[DFT-PBEsol] Au3Si (Fm-3m): formation energy from the elements = 0.12 eV/atom
[PET-MAD-S 1.6 (machine-learned potential)] tetragonal caesium lead iodide: formation energy from the elements = -1.34 eV/atom; vs experiment: CsPbI3 (Pnma): formation enthalpy = -538.9 kJ/mol (solution calorimetry in DMSO)